compound, space group, system, theory, calculated band gap [eV], measured
MoZrN, P31m, -, DFT-r2SCAN, 0.00, -
PbZrO4, I4_1md, -, DFT (LDA), 0.96, -
LaLiS2, R-3m, -, DFT-HSE06, 3.01, -
W2VN3, Cm, fixed TaW2N3 cell, DFT-HSE06, 0.00, -
VTa3Hf2C6, P-3m1, -, DFT-HSE06, 0.00, -
ReCs3O4, I-42m, -, r²SCAN0, 4.18, -
ZrBaN2, P4/nmm, -, DFT-HSE06, 2.09, "band gap 1.97 eV (polycrystal, optical absorption edge)"
Cd3SnS3Te, R3m, on the lattice of Cd3ZnS3Te, TASK, 1.68, -
Co2SbAsS2, P21, +3% uniaxial strain along [001], DFT-r2SCAN, 0.70, -
PdTlKCl3Br, Pm, -, DFT-HSE06, 2.77, -
Ga2SeS3, P1, -, DFT-HSE06, 1.86, -
germanium disulfide (GeS2), Fdd2, sheared by +1.5% between the [001] and [010] axes, PBE0, 4.33, unstrained GeS2 (phase not stated): band gap 3.4 eV
AuAgICl, Cm, -, DFT-HSE06, 2.81, -
AgMgCl3, P-31m, under biaxial strain of +1.2% in the (11-20) plane, DFT (LDA), 3.15, -
InGaBP3, P3m1, -1% biaxial strain in the (0001) plane, MN15, 2.55, -
Nb5Ta3, P4/mmm, -, DFT-HSE06, 0.00, -
Sn6SiO8, F-43m, at p = 7.5 GPa, r²SCAN+rVV10, 0.91, -
wurtzite beryllium telluride, -, under biaxial strain of +1.5% in the (11-20) plane, GLLB-SC, 3.34, unstrained BeTe (F-43m): band gap 2.8 eV (indirect)
Ba2NaKBr6, R3, under biaxial strain of -0.75% in the (0001) plane, HISS, 6.25, -
CPb3, P3m1, -, DFT-HSE06, 0.00, -
PtSSe, R-3m, -, DFT-r2SCAN, 0.31, -
TiLuNO2, I2_12_12_1, -, rVV10, 1.32, -
V6PdSi, Pm-3, -, MS-B86bl, 0.00, -
Ga6PN3Sb2, Cm, -, DFT-HSE06, 0.00, -